Task: estimate the DFT-HSE06 result for In₃AlPAs₃ in R3m (-3% uniaxial strain along [1-100]).
Answer: computed bandgap energy 0.94 eV

Task: estimate the DFT-HSE06 result for InAl₄As₂P₃ in R3m.
Answer: enthalpy of formation -0.60 eV atom⁻¹

Task: estimate the MEAM (force field) result for TiPd₂ in I4/mmm (-1% uniaxial strain along [001]).
Answer: lowest optical-branch frequency at the BZ center (negative for an imaginary mode) 163.8 cm⁻¹

Q: What does mBEEF give for Ga₃AlP₃N in Pmm2 (remark: doubtful: it includes the strain energy of another functional's geometry)?
A: The energy of mixing ΔE_mix (reference states: Ga₃AlN₄ and Ga₃AlP₄, both in space group Pmm2) is 117.7 meV/atom.

Task: estimate the DFT-r2SCAN result for Ba2Mg2P2O in P63/mmc.
Answer: density 4.011 g/cc, average nearest-neighbour interatomic distance 2.470 Å, lattice constant a 4.456 Å, unit-cell edge length c 19.32 Å and mean bond length between the P site and its 3 nearest neighbours 2.661 Å

Task: estimate the DFT-PBEsol result for Nb₂Ga in I4/mmm.
Answer: electrical resistivity at 300 K 42.6 uOhm cm

Task: estimate the PET-OMat-S (machine-learned potential) result for CsI2 in C2/m.
Answer: V/N 58.9 Å³/atom

Q: What does DFT-HSE06 give for W2Si3C5 in P3m1?
A: The V/N is 11.3 Å³/atom.

Task: estimate the DFT-r2SCAN result for ordered ZnS₀.₅Se₀.₅ in P3m1 (at 2 GPa).
Answer: ΔV/V -2.599 %

Task: estimate the DFT-r2SCAN result for CaAl₂Se₄ in I422.
Answer: V/N 25.4 Å³/atom

Q: What does DFT-PBEsol give for YScC in P2/m (+2.4% uniaxial strain along [010], other dimensions held)?
A: The lowest optical-branch frequency at the BZ center (negative for an imaginary mode) is 126.4 cm⁻¹.

Q: What does SevenNet-0+D3(BJ) (machine-learned potential) give for In₃Ga₃SSe₅ in Cm (+1% biaxial strain in the (001) plane)?
A: The strain energy is 0.873 meV/atom and the mean in-plane stress (negative in compression) is 0.515 GPa.

Task: estimate the DFT-HSE06 result for SnFBr in P2₁/m.
Answer: computed bandgap energy 2.90 eV

Task: estimate the r2SCAN+D4 result for La₂AlInO₆ in R3̄ (remark: doubtful).
Answer: harmonic mean of the directional hole effective masses 1.519 m_0

Task: estimate the DFT (LDA) result for GaB₂NSb₂ in P3m1.
Answer: V/N 15.6 Å³/atom

Task: estimate the PET-MAD-S 1.6 (machine-learned potential) result for MgScV₂N in P4/mmm.
Answer: V/N 14.3 Å³/atom

Task: estimate the DFT-r2SCAN result for BaNi₂Si in R3̄m.
Answer: density 5.973 g/cc, average nearest-neighbour interatomic distance 2.548 Å, lattice constant a 4.035 Å, unit-cell edge length c 16.73 Å and mean bond length between the Ni site and its 6 nearest neighbours 2.391 Å

Task: estimate the DFT-r2SCAN result for TiTa₂W₃N₆ in P3m1.
Answer: enthalpy of formation -0.84 eV atom⁻¹

Q: What does PET-OMAD-S (machine-learned potential) give for Sn₃GeSi₂ in Imm2?
A: The B_0 is 55 GPa.

Task: estimate the rVV10 result for P in P2/m (remark: doubtful: the gap is so narrow that the bands may be crossed or inverted).
Answer: computed bandgap energy 0.09 eV
Experiment gives P (black phosphorus, Cmce) a band gap of 0.3 eV (direct).

Task: estimate the DFT-HSE06 result for ordered InAs₀.₅Sb₀.₅ in P3m1.
Answer: computed bandgap energy 0.00 eV
In the lab, InAs0.5Sb0.5 (alloy, zinc blende, F-43m) shows a band gap of 0.11 eV (film, 5 K, magneto-infrared transmission).

Task: estimate the r2SCAN+D4 result for Li₂CuAs in F4̄3m.
Answer: computed direct band gap 1.119 eV

Q: What does DFT-PBEsol give for ordered Ba₀.₈Sr₀.₂Te in R3̄m?
A: The polarization-averaged long-wavelength refractive index is 2.504.

Task: estimate the DFT-HSE06 result for InGa6P5As2 in R3m (-1.5% uniaxial strain along [11-20]).
Answer: lattice constant a 3.945 Å, unit-cell edge length c 68.14 Å, density 4.591 g/cc, average nearest-neighbour interatomic distance 2.393 Å, minimum first-shell distance around As 2.421 Å and maximum first-shell bond length around arsenic 2.529 Å

Q: What does DD-RSH-CAM give for cubic BN (+1% biaxial strain in the (111) plane, other dimensions held)?
A: The computed bandgap energy is 6.62 eV.
As measured, unstrained BN (cubic, F-43m) has a band gap of 6.4 eV.

Q: What does r2SCAN+SOC give for ReFeNi in P3m1 (remark: not the ground state)?
A: The mean density of states in a window of roughly ±0.2 eV centred on E_F is 1.072 states/eV per atom, the maximum site-projected spin moment is 2.749 μ_B and the maximum absolute m_orb over all atomic sites is 0.067 μ_B.

Q: What does DFT (LDA) give for Y₂Au₂S₃O in Pm (remark: doubtful: it includes the strain energy of another functional's geometry)?
A: The energy of mixing ΔE_mix (reference states: YAuO₂ and YAuS₂, both in space group R3̄m) is 39.43 meV/atom.

Q: What does DFT-PBEsol give for Ta₂O₅ in Pbam?
A: The V/N is 17.4 Å³/atom.
In experiments on Ta2O5 (Pmmm), the volume is 12.73 Å³/atom (diffraction).

Q: What does DFT-PBEsol give for Ti₂Hf₃CN₄ in P6̄m2?
A: The V/N is 11.1 Å³/atom.

Q: What does DFT-r2SCAN give for SrB2S4 in Cccm?
A: The enthalpy of formation is -1.12 eV atom⁻¹.

Q: What does DFT-PBEsol give for MgGeN₂ in R3m (remark: doubtful: the gap is so narrow that the bands may be inverted)?
A: The conduction-band effective mass is 0.10 m_0.

Task: estimate the DFT-HSE06 result for BaSr₃Ni₄Si₄ in I4mm (+0.75% biaxial strain in the (100) plane).
Answer: mean density of states in a window of roughly ±0.4 eV centred on E_F 0.519 states/eV per atom, strain energy 0.605 meV/atom and mean in-plane stress (negative in compression) 0.498 GPa